DFT results

Compound	Symmetry	Case	Theory	Remark	Result	experimental value
rhombohedral SiB	#160	-	HISS	-	density of states within about 0.2 eV of the Fermi level 0.177 states/eV per atom; mean Fermi velocity 15.04 10⁵ m/s	-
Hf3TaN4	Pmm2	+2.25% uniaxial strain along [100]	DFT (LDA)	-	density of states within about 0.2 eV of the Fermi level 0.315 states/eV per atom	-
cubic Tl2MoNaF6	#225	biaxially strained by +2% in the (111) plane	DFT (r2SCAN)	-	magnetic moment 0.30 μB per atom	-
AuAsS2	Pm	on the lattice of AuPS2	rev-vdW-DF2	-	lowest optical phonon at the zone centre (negative if imaginary) 60.32 cm⁻¹	-
rhombohedral Sn2FeLiO6	#146	-	evGW0@r2SCAN	not the ground state	calculated band gap 3.83 eV	-
cubic Bi2Pd	#205	-	DFT (PBEsol)	-	volume 25.2 Å³ per atom	Bi2Pd (I4/mmm): volume = 24.46 Å³/atom (diffraction)
cubic PbSnMg6NF	#216	-	DFT (PBEsol)	-	calculated band gap 0.00 eV	-
trigonal ordered SnS1.5Te0.5	#164	ε_biax = +1% in the (0001) plane, all other strains zero	r2SCAN+D3(BJ)	without LO-TO splitting	highest zone-center phonon 307 cm⁻¹	-
cubic PdFe4Cr	#216	-	DFT (r2SCAN)	-	volume 13.4 Å³ per atom	-
tetragonal In2AuTi	#123	-2.4% uniaxial deformation along [001]	PET-OMat-S (machine-learned potential)	-	energy relative to the unstrained cell 2.938 meV/atom; uniaxial stress, positive in tension -1.736 GPa	-
Ag5Sn	R32	-	DFT (LDA)	-	lowest optical phonon at the zone centre (negative if imaginary) 73.05 cm⁻¹	-
hexagonal AgCsS	#194	-	PET-OMAD-S (machine-learned potential)	-	bulk modulus 35 GPa	-
tetragonal Mg2SiO4	#122	-	hybrid DFT (HSE06)	-	calculated band gap 6.33 eV	Mg2SiO4 (forsterite, Pnma): optical gap = 7.5 eV (single crystal, onset of absorption, possibly excitonic, band gap may be higher, optical transmission)
cubic InAg4Y	#216	-	DFT (PBEsol)	-	longitudinal speed of sound in a polycrystal 4.176 km/s; transverse speed of sound in a polycrystal 2.194 km/s; elastic Debye temperature 271.9 K	-
Li3PSe4	P-43m	-	DFT (LDA)	-	formation energy -0.73 eV per atom	-
orthorhombic Zn4ScCa	#47	ε_biax = +2% in the (001) plane, all other strains zero	PET-MAD-S 1.6 (machine-learned potential)	without LO-TO splitting	highest zone-center phonon 210 cm⁻¹	-
LuTaO4	Cmc21	-	DFT (PBEsol)	-	electron effective mass 1.69 electron masses	-
orthorhombic In6P2As3Sb	#25	-	DFT (PBEsol)	-	bulk modulus 56 GPa	-
orthorhombic ordered RbVBr2.5Cl0.5	#38	-	HSE03	not the ground state	calculated band gap 3.03 eV	-
rhombohedral AgLi4Cl5	#160	-1% uniaxial deformation along [1-100]	r2SCAN+D4	-	volume 21.2 Å³ per atom	-
orthorhombic AlZn2PdY	#44	-	BEEF-vdW	-	density of states within about 0.2 eV of the Fermi level 0.515 states/eV per atom	-
SrLaZn2Ga2	P-3m1	-	r2SCAN+rVV10	-	calculated band gap 0.00 eV	-
orthorhombic HfAu2Rb2S4	#21	in the Rb2Ag2HfS4 lattice	PET-OMat-S (machine-learned potential)	without LO-TO splitting	highest zone-center phonon 353 cm⁻¹	-
trigonal ReNbS3Se	#156	-	HSE06+D3(BJ)	-	volume 17.6 Å³ per atom	-
AgMg2GaTe4	I-42m	-	DFT (r2SCAN)	-	electron effective mass 0.17 electron masses	-
monoclinic Au2Te2Se	#12	-	DFT (PBEsol)	without LO-TO splitting	highest zone-center phonon 129 cm⁻¹	-
YAuTe2	R-3m	-	DFT (LDA)	-	elastic constant C11 43.97 GPa; elastic constant C12 26.05 GPa; elastic constant C13 47.97 GPa; elastic constant C33 180.5 GPa; elastic constant C44 -6.37 GPa	-
wurtzite GaAs	#186	-	AFQMC	-	cohesive energy 3.388 eV/atom	GaAs (F-43m): cohesive energy = 3.26 eV per atom (printed per chemical bond, four bonds per atom pair)
rhombohedral BiScCd2O6	#146	-	DFT (PBEsol)	-	elastic Debye temperature 411.6 K	-
tetragonal Al3CaSr2	#123	-	DFT (r2SCAN)	-	resistivity times mean free path, ρλ (along c) 19.40 10⁻¹⁶ Ω m²	-
triclinic Cu2BeMgF8	#2	-	HISS	-	hole mass (harmonic mean over directions) 3.929 m_e; shear modulus (Hill average) 44.07 GPa; Young's modulus (Hill average) 111.9 GPa; highest zone-centre vibration of the computed cell 735.3 cm⁻¹; largest spin moment on one atom 0.871 μB; Poisson's ratio (Hill average) 0.270	-
PbSnS3	C2/m	on the lattice of BaSnS3	HSEsol	-	calculated smallest direct gap 1.258 eV	unstrained PbSnS3 (orthorhombic, Pnma): band gap = 1.05 eV